Simulation summary

According to PBEsol, hexagonal close-packed technetium has a density of electronic states g(E) within roughly 0.2 eV on either side of the Fermi level of 1.006 states/eV per atom, a polarization-averaged intraband plasma energy of 8.067 eV, a ħω_p,ab of 7.492 eV, an ωp ∥ c of 9.110 eV, a mean ρ0 × λ over crystal directions of 4.923 10⁻¹⁶ Ω m² and a ρλ perpendicular to the c-axis of 5.650 10⁻¹⁶ Ω m².

In the lab, unstrained TiO2 (anatase, I41/amd) shows a smallest direct gap of 3.5 eV. At the optB88-vdW level, TiO2 (titania) (#225) (using the ZrO2 cell parameters) shows a calculated lowest direct band-gap energy E_dir of 1.446 eV.

At the PBE level, PbTiO2S (#123) (remark: doubtful: the gap is so narrow that the bands may be inverted) shows a conduction-band effective mass of 0.60 m0.

According to r²SCAN+D3(BJ), NbSTe (#160) has a density of electronic states g(E) within roughly 0.2 eV on either side of the Fermi level of 0.992 states/eV per atom and a mean Fermi velocity ⟨vF⟩ of 2.048 10⁵ m/s.

In the lab, Mg2SiO4 (spinel, Fd-3m) shows a highest zone-centre phonon of 837 cm⁻¹ (powder, micro-Raman). According to r2SCAN, Mg2SiO4 (dimagnesium silicate) (#164) (remark: without LO-TO splitting) has a highest optical phonon frequency at Γ of 986 cm-1.

According to MACE-MPA-0 (machine-learned potential), HfZr2TiO8 (#82) (ε_[110] = -2%, uniaxial) has an energy difference ΔE with respect to the unstrained lattice of -1.229 meV atom⁻¹ and a longitudinal stress in uniaxial tension (+) or compression (−) of 1.080 GPa.

According to MACE-MPA-0 (machine-learned potential), SnGeTe2 (#8) (strained +1.2% in shear between [001] and [010]) has an energy difference ΔE with respect to the unstrained lattice of 0.289 meV atom⁻¹ and a shear stress τ of 0.248 GPa.

Experimentally, TiS (P63/mmc) has a density of 4.46 g/cm³. At the PBE level, TiS (titanium(II) sulfide) (#216) shows a mass density of 3.259 g/cm^3, a mean NN distance of 2.365 Å, a length of lattice vector a of 5.461 Å and a shortest interatomic distance involving Ti of 2.365 Å.

At the CHGNet 0.3.0 (machine-learned potential) level, GeSi3O8 (C2/m) (-1% biaxial strain in the (100) plane) shows an energy difference ΔE with respect to the unstrained lattice of 2.185 meV atom⁻¹ and an average in-plane stress (tensile positive) of -3.946 GPa.

Experiment gives Al2Cu (I4/mcm) a volume of 14.96 Å³/atom (diffraction). At the MS2 level, fluorite-type Al2Cu shows an average volume per atom of 15.7 Å^3/atom.

At the PBEsol level, CaSrO4 (I422) (+3% uniaxial strain along [001]) shows a length of lattice vector a of 4.833 Å, a lattice constant c of 6.496 Å, a mass density of 4.197 g/cm^3, a mean NN distance of 1.842 Å, a smallest first-neighbour distance of oxygen of 1.490 Å and a maximum distance from O to its first-shell neighbors of 1.490 Å.

At the r2SCAN level, CdZn2O3 (P3m1) shows a length of lattice vector a of 3.316 Å, a lattice constant c of 8.356 Å, a mass density of 6.076 g/cm^3 and a mean NN distance of 1.997 Å.

At the SevenNet-0 (machine-learned potential) level, GaSc7N8 (Pmm2) shows a B0 of 145 GPa.

According to PBE, NiSi (nickel monosilicide) (#59) (ε_[010] = +1.2%, uniaxial) has a density of electronic states g(E) within roughly 0.2 eV on either side of the Fermi level of 0.285 states/eV per atom, a mean Fermi velocity ⟨vF⟩ of 5.624 10⁵ m/s, an energy difference ΔE with respect to the unstrained lattice of 0.356 meV atom⁻¹ and a longitudinal stress in uniaxial tension (+) or compression (−) of 0.624 GPa.

In experiments on SrFeO2 (P4/mmm), the volume is 13.84 Å³/atom (diffraction). At the PBE level, SrFeO2 (#123) (ferromagnetically ordered) (remark: doubtful) shows an average volume per atom of 13.5 Å^3/atom.

According to PBE+D3(BJ), AgBiO2 (#166) has a reciprocal of the direction-averaged inverse hole effective mass of 1.535 m0.